Computed values

platinum (111) held at 350 °C under a pressure of 100 Pa was studied in RPBE, where its lowest energy of exchange with the subsurface layer equals 0.00 eV and its forward activation energy of the OH + H step equals 0.24 eV.

Within GGA-PBE, the (100) Hf3Os surface (Pm-3m, cubic) is found to have a γ_surf of 1.6 J m-2.

CaAlSiN3 (Cc) was studied in r²SCAN, where its heat of formation equals -1.5 eV per atom.

Within vdW-DF-cx, Li2PdCl6 (R-3, rhombohedral) is found to have a heat of formation of -1.2 eV per atom.

Within VASP (PBEsol with hybrid band edges), a crystal of InSe grown at anion share 0.6 and a temperature of 650 °C, with cadmium doping of 10^17.35 per cm³ is found to have a log10 p (cm^-3) of 0.6371, a log10(compensating charge concentration [cm^-3]) of 18.01, a common logarithm of the solubility per cubic centimeter of 18.80 and a supersaturation (μ − μ_sat) of -0.408 eV.

HfO2: the (−111) surface of monoclinic HfO2 with 3 F and 3 H added, structure bc4e15 was studied in our DFT code (PBEsol), where its E_rel (start = 0) equals -1.24 eV.

Within r²SCAN, Rh2RuTeS (P4mm, tetragonal) is found to have a heat of formation of -0.2 eV per atom.

Within GGA-PBE, Ag on Ag(100), at 300 K and 0.5 ML/s is found to have an on-terrace diffusion activation energy Ea of 0.434 eV and a step-edge descent barrier of 0.500 eV.

The (001) surface of WOSe2 (Cmme) was studied in r2SCAN+rVV10, where its vacuum work function equals 5.7 eV.

Within the study of a defect (r2SCAN+rVV10, against HSE06's band edges), a hydrogen interstitial defect (H_i) in CsLaZnTe3 (Cmcm, orthorhombic) is found to have a defect formation energy E_f (EF at midgap, most favorable chemical potentials) of 1.64 eV and an E_f(H_i⁺, EF = E_VBM) of 0.91 eV.

La3GaO6 (R-3) was studied in HSE, where its magnetization M equals 0.0 μ_B/atom.

Within r²SCAN, the (0001) surface of CaMgNi (P-62m) (no spin) is found to have a γ_surf of 1.0 J m-2.

In2O3: In2O3 with 1 N and 2 H added, in charge state −1, structure 8e8e2e was studied in our DFT code (PBEsol), where its E_rel (start = 0) equals -3.23 eV.

the (001) Re4Ga5Si3 surface (P4mm, tetragonal) was studied in RPBE, where its energy of carbon adsorption with the revised Perdew–Burke–Ernzerhof (RPBE) functional equals 2.40 eV, its energy of oxygen adsorption with the revised Perdew–Burke–Ernzerhof (RPBE) functional equals 0.38 eV and its ΔE_C* − ΔE_O* (RPBE) equals 2.03 eV.

Within r²SCAN, RaBaMgH6 (P3m1, trigonal) is found to have a hydrogenic donor binding energy of 35.40 meV, a hydrogenic donor radius of 14.7 angstrom and a static dielectric constant for point-charge screening of 13.8.

La2Ru2Al (Cmce, orthorhombic) was studied in r²SCAN, where its heat of formation equals -0.4 eV per atom.

Within r²SCAN, BaSr2PdO5 (Immm, orthorhombic) is found to have an atomic volume of 15 Å³/atom.

ilmenite-type NaBiO3 was studied in r²SCAN, where its area-weighted mean surface energy from the Wulff construction equals 0.60 J m-2, its percentage area of the main crystallographic form in the equilibrium habit equals 41 %, its flatness of the equilibrium crystal shape equals 2.63, its elongation ratio of the Wulff shape equals 1, its equilibrium morphology sphericity equals 0.81 and its E_form (5 nm NP) equals -1.197 eV per atom.

SrPb2O2Cl2 (C2/m, monoclinic) was studied in HSE06+D3, where its calculated electronic band gap equals 3.3 eV.

CdTe: CdTe with 1 As and 3 Se added, and 3 Te removed, in charge state +1, structure 92e316 was studied in our DFT code (PBEsol), where its E_rel (start = 0) equals -0.08 eV.

the (110) Ca2GaON surface (P4/nmm, tetragonal) was studied in r²SCAN, where its γ_surf equals 0.6 J m-2.

Within RPBE, Os/Ru(0001) at 85 °C and 100 Pa (remark: counted from water less hydrogen) is found to have an energy of adsorbed oxygen of -0.01 eV.

Cs7Li2(PO4)2 (P-1, triclinic) was studied in GGA-PBE, where its atomic volume equals 37 Å³/atom.

Lu2Cu7 (C2/m) was studied in r²SCAN, where its atomic volume equals 14 Å³/atom.

the Co3 film on ruthenium with a capping layer of Re2 was studied in GGA-PBEsol, where its elastic strain energy stored in the magnetic film and capping layer equals 1.88 J m-2.

Within GGA-PBE, the CH2-bridged dimer H-Si(O)-CH2-Si-Cl (strain = +2%) is found to have a destabilisation due to strain and steric congestion of 1.14 eV per dimer and an ionization potential of 4.79 eV.

Within r2SCAN+rVV10, the (11-26) TlGaF6 surface (R-3, rhombohedral) is found to have an ionisation potential from a semi-local functional of 10.09 eV and an EA (semi-local DFT) of 6.48 eV.

Ge: germanium with 4 O and 1 Sn added, and 1 Ge removed, structure b9ce88 was studied in our DFT code (PBEsol), where its E_rel (start = 0) equals -1.17 eV.

Within r2SCAN+rVV10, calcite-type AlBO3 (R-3c) is found to have an atomic volume of 8 Å³/atom. As measured, it has a volume of 7.91 Å³/atom (diffraction).

Ca2Pd2Cd (P4/mbm, tetragonal) (spin-unpolarized) was studied in r2SCAN+rVV10, where its atomic volume equals 22 Å³/atom.

ZrTaS4 (P2/m, monoclinic) was studied in r2SCAN+rVV10, where its ρ_calc equals 5.29 g cm⁻³, its E_compound − E_competing phases equals 42 meV per atom, its energy of cohesion equals 5.90 eV per atom and its total DOS at the Fermi energy equals 0.36 per eV per atom.

SnSe, doped with 10^16 cm⁻³ Na, grown at 300 °C with anion share 1 was studied in our DFT code (r2SCAN), where its log10 p (cm^-3) equals 19.36, its common logarithm of the solubility per cubic centimeter equals 19.93 and its supersaturation (μ − μ_sat) equals -0.538 eV.